First-principles data

r2SCAN predicts that tetragonal La$_{2}$FeAlO$_{6}$ (No. 123) (under 20 GPa pressure) (remark: doubtful) has a highest spin moment of any atom of 2.095 Bohr magnetons.
PBE gives orthorhombic yttrium chromite (YCrO$_{3}$) (No. 62) (ε$_{biax}$ = -1.5% in the (001) plane) (remark: not the ground state) a highest spin moment of any atom of 2.749 Bohr magnetons, a strain energy E$_{s}$ of 5.335 meV per atom and a ⟨σ$_{∥}$⟩ (tension positive) of -4.956 GPa. Experimentally, unstrained YCrO3 (Pnma) has an ordered moment of 2.96 μB (for Cr, 4.2 K).
r2SCAN gives orthorhombic CsRbFeO$_{2}$ (No. 19) a highest spin moment of any atom of 3.480 Bohr magnetons.
HSEsol gives a sheet of MnTiO2Br2 a highest spin moment of any atom of 4.503 Bohr magnetons.
PBE predicts that CdMnTe2 (Cm) has a highest spin moment of any atom of 4.160 Bohr magnetons.
PBE gives orthorhombic CaVPt (No. 57) a highest spin moment of any atom of 1.200 Bohr magnetons.
PBE predicts that rhombohedral Mn$_{2}$CoNiSb$_{2}$ (No. 160) has a highest spin moment of any atom of 3.497 Bohr magnetons.
HSE06 predicts that HfVO4 (P21) has a highest spin moment of any atom of 1.012 Bohr magnetons.
LDA predicts that rhombohedral MnFe$_{2}$Al (No. 166) (ε$_{biax}$ = -1% in the (11-20) plane) has a highest spin moment of any atom of 1.928 Bohr magnetons, a strain energy E$_{s}$ of 3.564 meV per atom and a ⟨σ$_{∥}$⟩ (tension positive) of -5.454 GPa.
r2SCAN gives orthorhombic Ca$_{2}$Cr$_{2}$O$_{5}$ (No. 55) (ε$_{biax}$ = +1% in the (001) plane) (remark: not the ground state) a highest spin moment of any atom of 2.297 Bohr magnetons, a strain energy E$_{s}$ of 1.491 meV per atom and a ⟨σ$_{∥}$⟩ (tension positive) of 1.954 GPa.
PBE predicts that cubic Sc$_{6}$Ni$_{16}$Ge$_{7}$ (No. 225) has a highest spin moment of any atom of 0.000 Bohr magnetons.
PBE gives cubic RbFeF$_{3}$ (remark: not the ground state) a highest spin moment of any atom of 3.583 Bohr magnetons. In experiments on it, the ordered moment is 4.6 μB (for Fe).
r2SCAN gives monoclinic Ge$_{2}$Mn$_{3}$O$_{8}$ (No. 14) a highest spin moment of any atom of 4.500 Bohr magnetons.
HSE06 gives Li3Fe3PdO8 (R-3m) a highest spin moment of any atom of 4.197 Bohr magnetons.
PBEsol predicts that gaspéite (nickel(II) carbonate) (ε$_{biax}$ = +0.5% in the (0001) plane) has a highest spin moment of any atom of 1.521 Bohr magnetons. As measured, NiCO3 (R-3c) has an ordered moment of 1.9 μB (for Ni, at 4.5 K, by neutron diffraction, on a powder).
PBE+U gives orthorhombic Cd$_{2}$Cr$_{2}$O$_{5}$ (No. 46) a highest spin moment of any atom of 2.970 Bohr magnetons.